First-principles data

Q: What does r2SCAN meta-GGA give for B1 scandium monoselenide (spin-orbit: if heavy)?
A: The defect-free London length λ$_{L}$ calculated with r2SCAN, including the spin-orbit correction if any is 51 nm, the relative width of the superconducting gap distribution on the Fermi surface in r2SCAN, with any spin-orbit coupling correction is 62 % and the clean-limit depairing current density is 123.35 MA/cm².

Task: estimate the r2SCAN meta-GGA result for Sc2MgSi2 [P4/mbm].
Answer: r2SCAN electron-phonon resistivity at 300 K in the lowest-resistivity direction, including any SOC correction 21.60 uOhm cm

Q: What does derived from AMSET without the carriers' screening of phonons (r2SCAN's bands fitted to HSE06's, with spin-orbit coupling), and from the phonons' Boltzmann equation (r2SCAN) give for ordered AgGaSe$_{0.5}$S$_{1.5}$ [#5]?
A: The maximum n-type thermoelectric figure of merit at 600 K (κ$_{L}$ scaled from 300 K) is 0.488.

Q: What does r2SCAN meta-GGA give for Sr$_{3}$NiIrO$_{6}$ [#167]?
A: The computed minimum direct band gap is 0.34 eV.

Q: What does r2SCAN meta-GGA give for Mg$_{2}$In$_{6}$Sn [#2]?
A: The rigidity modulus is 11 GPa and the Young's modulus is 31 GPa.

Q: What does r2SCAN+rVV10 give for La4Al3O10 [I4/mmm]?
A: The ΔR between polarizations at 555 nm is 1 points.

Q: What does HSE06 hybrid DFT give for Mg$_{2}$ZnTe$_{3}$ [#36]?
A: The magnetization M is 0.00 μ_B/atom.

Q: What does DD-RSH-CAM with spin-orbit coupling give for ZrSiO4 [I41/amd]?
A: The computed energy by which the lowest direct gap exceeds the band gap with the DD-RSH-CAM functional is 0.33 eV.

Q: What does r2SCANh give for SrO2 [I4/mmm]?
A: The mean atomic volume is 13.8 A^3/atom.
When it is measured, the volume is 13.76 Å³/atom (diffraction).

Q: What does HSE06 with independent particles, at long wavelengths give for tetragonal Cu2MgSiTe4 [I-42m, tetragonal]?
A: The static birefringence Δn (HSE06, IPA) is 0.105 and the HSE06 independent-particle refractive index in the long-wavelength limit is 2.81.

Task: estimate the r2SCANh result for zircon-type lutetium orthovanadate (remark: without LO-TO splitting).
Answer: maximum zone-center phonon frequency (no LO-TO splitting) 942 1/cm
When it is measured, the highest zone-centre phonon is 899 cm⁻¹ (Raman).

Q: What does r2SCAN meta-GGA give for AgZn$_{2}$GaSe$_{4}$ [#121]?
A: The magnetization M is 0.00 μ_B/atom.

Task: estimate the Boltzmann equation in r2SCAN result for Cu3Se2S [Cmcm] (remark: without scattering by electrons; metallic, and in good metals electrons carry most of the heat; the lattice part leaves out scattering by electrons, so may be too high).
Answer: κ$_{L}$ anisotropy (max/min) at 300 K from the r²SCAN phonon BTE 2.90, r2SCAN BTE phonon thermal conductivity κ$_{ph}$ in the direction of poorest heat conduction at 300 K 1.10 W/(m·K) and κ$_{l}$,avg (300 K, phonon BTE, r2SCAN) 2.41 W/(m·K)

Task: estimate the r2SCAN+U result for neltnerite (CaMn$_{6}$SiO$_{12}$).
Answer: rigidity modulus 63 GPa and Young's modulus 169 GPa

Q: What does Boltzmann equation in r2SCAN+U give for O'3-sodium nickel oxide [#12]?
A: The coherence fraction κ$_{C}$/κ$_{L}$ at 300 K (r2SCAN+U, BTE) is 1.23 % and the mean fractional linewidth ⟨Γ/ω⟩ at T = 300 K from the r2SCAN+U phonon Boltzmann equation is 1.59 %.

Q: What does r2SCAN+rVV10 give for rocksalt hafnium carbide [#225]?
A: The transport spin polarization (negative if minority spins dominate) is 0.00 %, the RMS Fermi velocity v$_{F}$,rms is 7.61 10⁵ m/s, the smallest principal value of the plasma frequency tensor is 3.75 eV, the bulk resistivity times mean free path, ρ$_{0λ}$ is 27.7 10⁻¹⁶ Ω m², the ρλ along the best axis is 27.7 10⁻¹⁶ Ω m² and the resistivity–mean free path product along the least favorable axis is 27.7 10⁻¹⁶ Ω m².

Q: What does r2SCAN meta-GGA give for Ru$_{2}$FeSi [#225]?
A: The density is 9.38 g/cm3, the energy relative to competing phases is -75 meV per atom, the cohesive energy is 5.94 eV per atom and the DOS at E$_{F}$ is 0.51 per eV per atom.

Task: estimate the r2SCAN meta-GGA result for PbGeO3 [R-3].
Answer: rigidity modulus 23 GPa and Young's modulus 57 GPa

Task: estimate the phonons at Γ and the response to a field (r2SCAN+rVV10) result for ordered CsTe$_{0.5}$Se$_{1.5}$ [#14].
Answer: total (electronic + ionic) dielectric constant passed to AMSET 6.4 and effective polar-optical-phonon (POP) energy 12 meV

Task: estimate the r2SCAN meta-GGA result for SrCo2B2 [I4/mmm].
Answer: mean atomic volume 13.6 A^3/atom

Task: estimate the r2SCANh, of the electrons alone, at long wavelengths result for NaLiO2 [P63/mmc].
Answer: optical birefringence 0.142 and refractive index 1.556

Q: What does r2SCAN meta-GGA give for TaGeH [#187]?
A: The mean atomic volume is 12.2 A^3/atom.

Task: estimate the r2SCAN meta-GGA result for NaCu$_{4}$S$_{4}$ [#164].
Answer: bulk modulus B$_{0}$ 66 GPa

Q: What does r2SCAN+rVV10 give for ordered Ga$_{0.5}$Al$_{0.5}$N [#156]?
A: The mean atomic volume is 10.8 A^3/atom.